Q: What does DFT (r2SCAN) give for monoclinic K2CeCu2S4 (potassium cerium copper sulfide) [C2/m]?
A: The a-axis lattice constant is 14.40 Å, the b-axis lattice constant is 3.967 Å, the lattice parameter c is 7.542 Å, the volumetric mass density is 3.886 g/cm³, the mean nearest-neighbour distance is 2.572 Å and the β (conventional cell) is 110.1 °.
Experiment gives K2CeCu2S4 (C2/m) a = 14.32, b = 3.961, c = 7.496 Å (on the paper's own axes).

Task: estimate the HSE03 result for the (10-10) facet of rhombohedral SrNiCu2Ga4 intermetallic [R-3m] (t_film = 3.6 Å).
Answer: E_vac − EF 3.96 eV

Q: What does DFT (r2SCAN) give for a neutral Zn vacancy in HgZn2Te3 [Cm] (30-atom cell, from the pure elements) (remark: doubtful)?
A: The ΔEf is 2.29 eV.

Q: What does DFT (PBEsol) give for a neutral Pt vacancy (next to 10 Cu and 2 Ni) in Pt4Ni3Cu9 [Amm2] (32-atom cell)?
A: The near-Fermi-level density of states (DOS, window half-width ≈ 0.4 eV) is 0.983 states/eV per atom, the spin polarisation in the vicinity of the Fermi level is -5.86 % and the largest atomic spin magnetic moment is 0.130 μB.

Q: What does BEEF-vdW give for tetragonal LaRh4Ge2 (lanthanum rhodium germanide) [P4_2/mnm]?
A: The near-Fermi-level density of states (DOS, window half-width ≈ 0.4 eV) is 0.724 states/eV per atom.

Task: estimate the AM05 result for a neutral Ca self-interstitial (Ca_{i}) in monoclinic CaLa5Au6 intermetallic [C2/m] (24 atoms per supercell).
Answer: near-Fermi-level density of states (DOS, window half-width ≈ 0.4 eV) 0.824 states/eV per atom

Task: estimate the DFT (r2SCAN) result for the (010) facet of monoclinic Ir2MnTe6 (iridium manganese telluride) [C2/m] (t_film = 4.0 Å).
Answer: E_vac − EF 4.70 eV

Task: estimate the N12 result for neutral antisite Y on the In sublattice (Y_{In}) in hexagonal YNi2In intermetallic [P6_3/mmc] (32-atom supercell, referenced to the pure elements) (remark: doubtful: it includes the strain energy of another functional's geometry).
Answer: ΔEf 0.54 eV

Task: estimate the MS2 result for a neutral vacant Ge site (Vac_{Ge}) (site 1 of 5) in tetragonal SnGe9 (tin germanide) [I-4m2] (30 atoms per supercell).
Answer: near-Fermi-level density of states (DOS, window half-width ≈ 0.4 eV) 0.203 states/eV per atom

Task: estimate the DFT (r2SCAN) result for a neutral vacant Pt site (Vac_{Pt}) in cubic CmPt2 [Fd-3m] (24-atom supercell, Cm-rich conditions).
Answer: ΔEf 0.97 eV

Task: estimate the hybrid DFT (HSE06) result for the (111) facet of cubic Nb2Ru6B (niobium ruthenium boride) [Fm-3m] (t_film = 4.5 Å).
Answer: E_vac − EF 4.89 eV

Q: What does DFT (PBEsol) give for the (111) facet of cubic Ti3Te (titanium telluride) [Pm-3m] (t_film = 7.1 Å)?
A: The theoretical band gap is 0.00 eV.